First-principles data

- orthorhombic niobium vanadium oxide NbVO5 (Pnma): DD-r2SCANH with spin-orbit coupling smallest vertical gap relative to the band gap Eg, both from DD-r2SCANH 0.03 eV
- spinel LiTi2O4 (100) surface: r²SCAN (remark: on (100), next to O and Ti) r2SCAN H2(g) dissociative chemisorption barrier 0.64 eV, r²SCAN barrier height ΔE‡ for dissociating adsorbed H2 0.77 eV, ETS(H2 dissociation, r²SCAN) 0.64 eV, r2SCAN dissociative adsorption energy of H2 (adjacent fragments) 0.36 eV
- monoclinic HfAs2O7 (Cc): r²SCAN magnetic moment 0.00 μB per atom
- rhombohedral lead hafnium oxide PbHfO3 (R3c): HSE06 calculated minimum direct band gap 4.08 eV, calculated energy gap including spin-orbit interaction 3.78 eV; vs measured: PbHfO3 (perovskite, Pbam): band gap 3.4 eV (optical measurement)
- tetragonal lithium copper oxide Li3CuO3 (P42/mnm): r2SCAN+rVV10 formation energy from the elements -1.65 eV/atom
- rhombohedral sodium copper molybdenum oxide Na15CuMo8O32 (R-3m): r²SCAN formation energy from the elements -2.18 eV/atom
- monoclinic hafnium tin oxide Hf3Sn2O8 (P21/c): HSE06 calculated minimum direct band gap 3.20 eV, calculated energy gap including spin-orbit interaction 3.00 eV
- tetragonal lutetium copper oxide Lu2CuO4 (I4/mmm): r2SCAN+U calculated minimum direct band gap 1.57 eV